Computed values

Within DFT-HSE06, Be3WN4 (P-43m) is found to have a complexity factor of the holes in HSE06 of 2.8, a hole mass in HSE06, in the lightest direction of 0.91 mₑ, a hole mass in HSE06, in the heaviest direction of 0.91 mₑ, a least vertical distance from the holes' band to the next, near its edge, in HSE06 of 0.18 eV, an assured complexity factor of the holes in HSE06 of 2.8 and an assured density-of-states mass of the holes in HSE06 of 1.79 mₑ.
Within DFT-r2SCAN, YbNiRhAs2 (P4/nmm) is found to have an energy of formation of -0.88 eV per atom.
chalcopyrite silver gallium sulfide (I-42d) (face: (0 0 1)) was studied in r2SCAN+rVV10, where its mean surface energy of the equilibrium shape equals 0.61 J/m², its share of the equilibrium shape on its main form of face equals 39 %, its flatness of the equilibrium shape equals 1, its elongation of the equilibrium shape equals 1.15, its sphericity of the equilibrium shape equals 0.93 and its formation energy of a 5 nm particle equals -0.517 eV per atom.
Within DFT-r2SCAN, K2Mo6N9 (P-62m) is found to have a bulk modulus of 171 GPa.
K3Hg6Cd2VS12 (I222) was studied in r2SCAN+rVV10, where its energy of formation equals -0.60 eV per atom.
Within derived from HSE06, and from the study of doping limits (r2SCAN, against HSE06's band edges), calcium erbium sulfide (CaEr2S4) (Pnma) is found to have a span between the two doping limits of 2.07 eV.
Mn3FeAl4 (P4/mmm) was studied in DFT-r2SCAN, where its volume equals 13.6 Å³ per atom.
Within DFT-HSE06, NaBa2CoN3 (P21/m) is found to have a theoretical band gap of 0.43 eV.
Within HSE06+D3, Rb2LiAlAs2 (Pmmn) is found to have a theoretical band gap of 1.05 eV.
SiB4CP4 (Cm) was studied in TASK, where its theoretical excess of the least direct gap over the band gap in TASK equals 0.33 eV.
Ba7Ca8Ni(O2)16 (P1) was studied in PBE0, where its volume equals 14.9 Å³ per atom.
Within rev-vdW-DF2, Al2OSe2 (R-3m) is found to have a volume of 22.1 Å³ per atom.
indium(III) selenide (In2Se3) (R3m) was studied in rev-vdW-DF2, where its energy of formation equals -0.49 eV per atom. Measurements on it find a formation enthalpy of -275.8 kJ/mol, or -0.5717 eV/atom (recommended value from an assessment of experiments).
Within DFT-r2SCAN, BeCN2 (I-42d) is found to have a shear modulus of 55 GPa and a Young's modulus of 143 GPa.
Within r2SCAN+rVV10, Cs3Hf12N16 (P321) is found to have an energy of formation of -1.74 eV per atom.
Pd3Cu2 (I4/mmm) was studied in DFT-r2SCAN, where its energy of formation equals -0.09 eV per atom.
The (111) surface of LuGe2 (Cmcm) was studied in DFT-r2SCAN, where its work function equals 4.01 eV.
Within DFT-r2SCAN, Th3Te (P4/nmm) is found to have an energy of formation of -0.51 eV per atom.
Mg3ZnO4 (Cmmm) was studied in DFT-HSE06 (remark: or more), where its least vertical distance from the electrons' band to the next, near its edge, in HSE06 equals 3 eV.
The neutral Te vacancy (V_Te) in KAcTe2 (Fd-3m) (Te-rich limit) was studied in r2SCAN+rVV10, where its defect formation energy equals 4.44 eV.
Ni5Pt3 (P3m1) was studied in DFT-r2SCAN (remark: the magnetic order is undecided), where its largest atomic moment equals 0.98 μB, its magnetisation equals 0.57 T, its size of the spin polarisation at Fermi level equals 59 % and its lead of parallel spins over the best other order equals -1 meV per magnetic atom.
Within DFT-r2SCAN, Li6Cu4MgZn4Si5S20 (I-4) is found to have a density of 3.02 g/cm³, an energy above competing phases of 15 meV/atom and a cohesive energy of 3.87 eV/atom.
BaFe4B4 (P4_2/n) was studied in DFT-PBEsol, where its bulk modulus equals 176 GPa.
Within DFT-HSE06, Bi5Ru2O12 (C2/m) is found to have a theoretical band gap of 1.58 eV.
Lu2Mn3O7(100) surface (Pnnm) (on: cation) was studied in DFT-r2SCAN (remark: with the H2O split), where its adsorption energy of H2O on a metal or metalloid ion equals -1.20 eV and its adsorption energy of H2O on a metal or metalloid ion less that of NH3 equals -0.10 eV.
KLa2AlTa2O10 (C2/c) was studied in DFT-r2SCAN, where its volume equals 13.8 Å³ per atom.
Within DFT-r2SCAN, TaIr4Ge (I4/mmm) is found to have a volume of 14.7 Å³ per atom.
Within r2SCAN+rVV10, CsDySeS (R3m) is found to have a volume of 30.1 Å³ per atom.
Within the study of a defect in HSE06 (with r2SCAN's lattice and size correction), O vacancy in Ba2Ti3O8 (C2/m) is found to have a distance of the anion vacancy's deepest level from a band edge, by HSE06 of 0.77 eV.
ZrGa2Ge(151) surface (Cmcm) was studied in DFT-r2SCAN, where its work function equals 4.04 eV.
Th2ZrO6 (C2/c) was studied in DFT-r2SCAN, where its energy of formation equals -3.96 eV per atom.
Within r2SCAN+rVV10, Cs2BiInS4 (P2/c) is found to have an energy of formation of -1.01 eV per atom.